Simulation summary

B1WC run on C20H18 (space group C2), +1.2% biaxial strain in the (001) plane finished: calculated electronic band gap = 4.02 eV
DFT (r2SCAN) run on CaK2Se2 (space group P-3m1) finished: calculated electronic band gap = 2.58 eV
QSGW run on GaTlF6 (space group R-3, No. 148), +1.5% (0001) biaxial strain finished: calculated electronic band gap = 8.26 eV
GW (G0W0@r2SCAN) run on B2SbAs (space group Cm) finished: calculated electronic band gap = 1.30 eV
r2SCAN+rVV10 run on SrMg2V2O8 (space group R3m) finished: calculated electronic band gap = 3.30 eV
hybrid DFT (HSE06) run on Pt7Ta (space group Fm-3m, No. 225) finished: calculated electronic band gap = 0.00 eV
hybrid DFT (HSE06) run on Sc5Ag4Sn (space group P4/mmm) finished: calculated electronic band gap = 0.00 eV
PBEsol+DMFT run on Ni4IrCu2 (space group C2/m) finished: calculated electronic band gap = 0.00 eV
DFT-PBEsol run on BiScLa3Sb3 (space group Amm2, No. 38), constrained to the La3YBiSb3 lattice finished: calculated electronic band gap = 0.00 eV
HISS run on PdU2C2 (space group I4/mmm, No. 139) finished: calculated electronic band gap = 0.00 eV
WC run on cubic CaSiO3 perovskite (space group Pm-3m, No. 221), under biaxial strain of -2.25% in the (001) plane, other dimensions fixed finished: calculated electronic band gap = 4.29 eV
DFT (r2SCAN) run on AgCu2Au (space group I-4m2, No. 119) finished: calculated electronic band gap = 0.00 eV
OFR2 run on Ge7C (space group Pmm2, No. 25) finished: calculated electronic band gap = 0.00 eV
MS2 run on Mo7W5 (space group P2/m, No. 10), -1% (001) biaxial strain finished: calculated electronic band gap = 0.00 eV
HSE12s run on TiHf4N4 (space group I4/m, No. 87) finished: calculated electronic band gap = 0.00 eV
hybrid DFT (HSE06) run on rock-salt SrO (space group Fm-3m), +3% biaxial strain in the (110) plane finished: calculated electronic band gap = 4.66 eV; vs lab value: unstrained SrO (NaCl type, Fm-3m): band gap 6.0 eV (approximate)
hybrid DFT (HSE06) run on NaBaCdAs (space group P4/nmm), on the lattice of NaBaCdSb finished: calculated electronic band gap = 0.00 eV
DD-RSH-CAM run on C4H10N2S4 (space group P2_1/c, No. 14), under +1.5% shear between [010] and [001] finished: calculated electronic band gap = 2.53 eV
hybrid DFT (HSE06) run on Al5Co2Ta (space group I4/mmm, No. 139), 1.5 GPa finished: calculated electronic band gap = 0.00 eV
DFT-PBEsol run on Al8Ni4AgCo (space group P2/m, No. 10) finished: calculated electronic band gap = 0.00 eV
HSE06+D3 run on rhombohedral WS2 finished: calculated electronic band gap = 1.72 eV; vs lab value: optical gap 2.07 eV (3R)
evGW0@r2SCAN run on C2H6N10O2 (space group P-1, No. 2), 1.5 GPa finished: calculated electronic band gap = 5.98 eV
DFT (r2SCAN) run on Mn5Ti4Y (space group P4/mmm, No. 123) (remark: doubtful) finished: calculated electronic band gap = 0.00 eV
rVV10 run on Al2PdRhFe2Ti2 (space group P-4m2, No. 115) finished: calculated electronic band gap = 0.00 eV
HSE03 run on Al2Cu6CoPt3 (space group Cm, No. 8) finished: calculated electronic band gap = 0.00 eV
evGW0@r2SCAN run on LiYBaTe3 (space group P2_1/m, No. 11), constrained to the BaYLiSe3 lattice finished: calculated electronic band gap = 1.12 eV
r2SCAN50 run on TiS3 (space group P2_1/m, No. 11) finished: calculated electronic band gap = 3.52 eV; vs lab value: band gap 0.9 eV (77 K, photocurrent spectroscopy)
DFT-PBEsol run on Ru2LaSrGe2 (space group P4mm, No. 99), under +2.25% shear between [100] and [001] finished: calculated electronic band gap = 0.00 eV
DD-RSH-CAM run on ZnBaNaSb (space group F-43m, No. 216) finished: calculated electronic band gap = 0.93 eV
hybrid DFT (HSE06) run on V2Ca3O8 (space group C2/m, No. 12), uniaxially strained by -0.75% along [010] finished: calculated electronic band gap = 5.06 eV; vs lab value: unstrained V2Ca3O8 (R3c): optical gap 3.5 eV (fundamental absorption boundary, optical absorption)
mBJ run on MgGa2SnN4 (space group Pmm2) finished: calculated electronic band gap = 1.60 eV
B3LYP run on HgZnS2 (space group P2_1/m, No. 11) finished: calculated electronic band gap = 2.06 eV